Computed values

HfPtS4 [C2/m] | rVV10 | E_form -1.0 eV/atom
NiCu [Pm3̄m] | WC (remark: doubtful: it includes the strain energy of another functional's geometry) | E − E(P4/mmm) 39.38 meV/atom
ice VIII (water) | MACE-MPA-0+D3(BJ) (machine-learned potential) | average volume per atom 7 Å^3/atom; vs experiment: volume = 6.20 Å³/atom (diffraction)
Ag₅AsBr₂ [R3̄m] | DFT (PBEsol) | E_form 0.0 eV/atom
GaAl₂N₃ [I4̄m2] | PBEsol+D3(BJ) | average volume per atom 11 Å^3/atom
beta-silver telluride [P2₁/c], +4.5% biaxial strain in the (001) plane | DFT (PBE) | average volume per atom 25 Å^3/atom; vs experiment: unstrained Ag2Te (P21/c): volume = 22.61 Å³/atom (diffraction)
Tl₂MnGaF₇ [Imma] | PBE+U | highest spin moment of any atom 4.680 μ_B
Hf₂TaNbN₄ [P6̄m2], P-6m2 order with 20% unlike pairs | TPSS (remark: doubtful: it includes the strain energy of another functional's geometry) | E_form -1.4 eV/atom
Mg₃ZnO₄ [R3̄m] | DFT (PBE) | unit-cell edge length a 3.022 Å | c-axis length 29.55 Å | theoretical density 4.313 g/cc | nearest-neighbor distance averaged over all atoms 2.127 Å | minimum Zn–neighbor distance d_min 2.166 Å
In6TeS5, sheet, +0.75% uniaxial strain along a shortest lattice vector | DFT (PBE) | computed minimum vertical band gap 1.969 eV
chalcopyrite cadmium germanium arsenide, +0.75% biaxial strain in the (001) plane | HSE06 hybrid DFT | computed bandgap energy 0.2 eV; vs experiment: unstrained CdGeAs2 (I-42d): band gap = 0.53 eV (0 K)
ferroelectric orthorhombic zirconia, +1% biaxial strain in the (100) plane | DFT (PBE) | static dielectric constant 30; vs experiment: unstrained ZrO2 (phase not stated): static permittivity = 25 (approximate value)